DFT results

| Compound | Space group | Theory | Remark | Volume [A^3/atom] | measured |
|---|---|---|---|---|---|
| Pb2Ge8SeS3Te6 | Cm | DFT (r2SCAN) | - | 26.9 | - |
| Ru2ZrSiGe | I4mm | LAK | - | 16.5 | - |
| SnZnSSe | P3m1 | r2SCAN+rVV10 | - | 25.6 | - |
| AlYI | C2/m | rev-vdW-DF2 | - | 29.6 | - |
| AlBSb2 | I-42d | PET-OMat-S (machine-learned potential) | - | 25.4 | - |
| DySI | Pmmn | r2SCAN+D3(BJ) | not the ground state | 34.0 | - |
| PbCd2GeP4 | I-4 | DFT (LDA) | - | 23.7 | - |
| GaRhSr2 | R3m | MACE-MPA-0 (machine-learned potential) | - | 33.0 | - |
| sodium metagallate | Pna21 | DFT (PBEsol) | - | 13.2 | volume = 13.12 Å³/atom (diffraction) |
| Ca4Pd4AsP3 | Fmm2 | DFT (PBEsol) | - | 19.7 | - |
| W2Fe3Si | P63/mmc | DFT (PBEsol) | - | 12.0 | - |
| MoScO2 | R-3m | CHGNet 0.3.0 (machine-learned potential) | - | 14.7 | - |
| Pd2Al | Pnma | PET-OMat-S (machine-learned potential) | - | 14.7 | - |
| NbTaAs2 | Pc | PET-MAD-S 1.6 (machine-learned potential) | - | 17.5 | - |
| Cu2Au2Pt3 | P-1 | PET-OMAD-S (machine-learned potential) | - | 14.6 | - |
| ZrTaN3 | Pnma | DFT (r2SCAN) | - | 10.7 | - |
| Al2GaPAs2 | Immm | PET-OMAD-S (machine-learned potential) | - | 17.5 | - |
| AlHg2CuTe3Se | Pc | DFT (r2SCAN) | - | 29.7 | - |
| GaRhCaSr | R3m | DFT (r2SCAN) | - | 30.7 | - |
| AlNi2SiGe2 | P1 | DFT (r2SCAN) | - | 13.8 | - |
| BeSiP2 | I-42d | r2SCAN0 | - | 16.5 | - |
| ZnInN | P4/nmm | DFT (r2SCAN) | - | 15.4 | - |
| NiRhMg2Sb2 | Ibam | DFT (PBEsol) | - | 18.6 | - |
| Cu8P | I4/mmm | SevenNet-0 (machine-learned potential) | - | 11.8 | - |
| Pt4RuW5 | P4/mmm | DFT (PBEsol) | - | 15.0 | - |
| Sn4AgAuNi2 | C2/m | DFT (PBEsol) | - | 19.3 | - |
| NiRu3ScY | R3m | DFT (PBEsol) | - | 15.9 | - |
| SnRuVTi | F-43m | r2SCAN+D3(BJ) | - | 15.7 | - |
| Al2GaP3 | Cc | DFT (r2SCAN) | - | 20.4 | - |
| ZrFe4Si2 | P42/mnm | DFT (r2SCAN) | doubtful | 13.3 | - |
| YLa3N4 | Pm-3m | MS-B86bl | - | 17.7 | - |
| Ni4GeSi3 | Pmn21 | DFT (r2SCAN) | - | 12.2 | - |